With RS-DDH, we obtain for cubic zinc peroxide ((001)-plane biaxial strain: +2%) a theoretical band gap of 5.27 eV. In experiments on ZnO2 (Pa-3), the band gap is 4.6 eV (nanostructure, optical absorption).
With WC, we obtain for La2 S1 Te1 [P63/mmc] a volume of 28.9 Å³ per atom.
With DFT-PBEsol, we obtain for Ir2 Mo1 Ta1 [Cmmm] a resistivity at 300 K of 11.8 μΩ cm.
Calculations on Pt2 S1 Se5 Ta1 [P3m1] ((0001)-plane biaxial strain: -1.6%) with r2SCAN+D3(BJ) yield a strain normal to the (0001) plane of 2.273 %.
With SevenNet-l3i5 (machine-learned potential), we obtain for K6 O2 Te1 [P-31m] (remark: without LO-TO splitting) a highest zone-center phonon frequency of 296 cm⁻¹.
Calculations on tantalum digermanide (TaGe2) [I4/mmm] (in the unit cell of MoGe2) with DFT-r2SCAN yield a resistivity at 300 K of 8.1 μΩ cm. When unstrained TaGe2 (P6222) is measured, the resistivity is 70.5 μΩ cm (298 K).
Calculations on Ba2LuPO6 [Fm-3m] (+1.6% biaxial strain in the (001) plane) with PBEsol+D3(BJ) yield a theoretical smallest direct gap of 4.375 eV.
With WC, we obtain for Ag1 C1 N1 Se1 [Pnnm] a mean electron effective mass of 0.47 electron masses.
Calculations on Cu2TlGaSe4 [I-4] with r2SCAN+D3(BJ) (remark: doubtful: it includes the strain energy of another functional's geometry) yield a formation energy of -0.41 eV per atom.
With DFT-HSE06, we obtain for Ag3 Cs3 Sb2 [R-3m] a theoretical band gap of 1.85 eV.
Calculations on Au2 In3 Ir1 [P4/mmm] with MACE-MPA-0 (machine-learned potential) (remark: doubtful: it relaxed to a cell whose proportions differ from the given one's by over 8%) yield a lowest optical phonon at the zone centre (negative if imaginary) of 22.03 cm⁻¹.
Calculations on Al2STe2 [Imm2] with DFT-PBEsol (remark: doubtful: two programs disagree under PBEsol) yield a volume of 28.5 Å³ per atom.
Calculations on F6 Fr1 Os1 [R-3m] ((10-10)-plane biaxial strain: -2%) with DFT-HSE06 yield a largest spin moment on one atom of 1.725 μB, an energy relative to the unstrained cell of 1.122 meV/atom and a mean in-plane stress, positive in tension of -0.471 GPa.
With DFT-HSE06, we obtain for Li1 Ni2 P2 [I4/mmm] a volume of 12.7 Å³ per atom. Experiment gives it a volume of 13.04 Å³/atom (diffraction).
With DFT-r2SCAN, we obtain for Al4 B2 Hf3 [R32] a density of 8.092 g/cm³, a mean distance to the nearest neighbour of 2.355 Å, a lattice constant a of 6.617 Å, a lattice constant c of 10.80 Å, a mean distance from B to its 3 nearest neighbours of 2.137 Å and a mean distance from Al to its 3 nearest neighbours of 2.244 Å.
Calculations on Ga1 Mg1 Ni1 [Amm2] with DFT-r2SCAN yield a volume of 16.2 Å³ per atom.